Computed values

aluminum antimonide, (110) surface plane, 17.6 Å film / RPBE / computed electronic band gap: 0.78 eV [observed: bulk AlSb (F-43m): band gap 1.6 eV]
BiSbSeTe₂ (C2/m) / r2SCAN+D3(BJ) / computed electronic band gap: 0.36 eV
C₂Si (P3m1), (112̄0) surface plane, 7.4 Å film / HSE03 / computed electronic band gap: 0.00 eV
GaAlO₃ (R3̄), (112̄0) surface plane, 4.9 Å film / PBEsol / computed electronic band gap: 2.14 eV [observed: GaAlO3 (alloy, R-3c): band gap 6.45 eV (film, XPS energy-loss onset)]